When a (11-20) slab of AlZnScO4 (No. 160) (t_film = 8.0 Å) is calculated with PBE, the computed bandgap energy is 3.28 eV.
We ran PBE0+D3(BJ) on AlInScN3 (No. 156) and found that its computed bandgap energy is 3.63 eV.
When a (0 1 0) slab of AlGa2P3 (No. 44) (t_film = 11.7 Å) is calculated with PBE, the computed bandgap energy is 1.18 eV.
We ran LDA on Ca6Ge2SO (C2/m) and found that its computed bandgap energy is 0.54 eV.
In experiments on PtS2 (1T layered, P-3m1), the band gap is 1.03 eV (few layers, film, 3.8 nm, 77 K, STS). We ran HSE06 on a two-dimensional structure of PtS2 (No. 164) (layer count 3) and found that its computed bandgap energy is 1.11 eV.
Measurements on In2ZnSe4 (phase not stated) find a band gap of 1.82 eV (single crystal, photoelectric measurements). We ran HSE06@PBE on In2ZnSe4 (No. 39) and found that its computed bandgap energy is 1.74 eV.
When CdCaAsBr (No. 187) is calculated with rSCAN, the computed bandgap energy is 0.23 eV.
We ran HSE06 on SnSi (P63mc) and found that its computed bandgap energy is 0.64 eV.
In experiments on WTe2 (1T', 6-layer polytype), the band gap is 0.06 eV (quantum spin Hall monolayer on bilayer graphene/6H-SiC, scanning tunneling spectroscopy). When a two-dimensional structure of 2H-WTe2 (layer count 3) is calculated with HSE06@PBE, the computed bandgap energy is 1.25 eV.
We ran r2SCAN+rVV10 on TiSi3O8 (No. 71) and found that its computed bandgap energy is 2.24 eV.
When BiSb3Se2Te4 (No. 8) is calculated with PBE0@PBE (remark: doubtful: the step to a band edge, which was taken from another method's bands, may not hold here), the computed bandgap energy is 0.26 eV.
When a thin (110)-oriented layer of NiPtCoMn (~8 Å thick, indexed on the ordered crystal's axes, outermost Mn replaced by W) is calculated with AM05, the computed bandgap energy is 0.00 eV.